Computed values

We ran hybrid DFT (HSE06) on C2 K2 Pd1 (space group P-3m1) and found that its theoretical minimum direct band gap is 2.29 eV. As measured, C2 K2 Pd1 (P-3m1) has a smallest direct gap of 2.55 eV (powder, diffuse reflectance).
When Be3 Te4 Zn1 (space group I-42m) is calculated with hybrid DFT (HSE06), the theoretical minimum direct band gap is 2.72 eV.
We ran hybrid DFT (HSE06) on As2 K1 Nb1 O8 (space group P21/c) and found that its theoretical minimum direct band gap is 5.31 eV.
We ran hybrid DFT (HSE06) on Ge1 Sc2 Te4 (space group I-42d) and found that its theoretical minimum direct band gap is 0.82 eV.
We ran hybrid DFT (HSE06) on BeAl2S4 (space group I-42m) and found that its theoretical minimum direct band gap is 3.97 eV.
We ran HSE06+D3 on Ge1 O3 Ti1 (space group R-3) and found that its theoretical minimum direct band gap is 2.43 eV, its crystallographic density Dx is 4.17 g/cm3 and its decomposition energy (negative if stable) is 138 meV per atom.
We ran hybrid DFT (HSE06) on In2 Pb1 Te4 (space group Cccm) and found that its theoretical minimum direct band gap is 1.50 eV.
We ran hybrid DFT (HSE06) on Ca1 O7 P2 Pd1 (space group Imma) and found that its theoretical minimum direct band gap is 2.39 eV.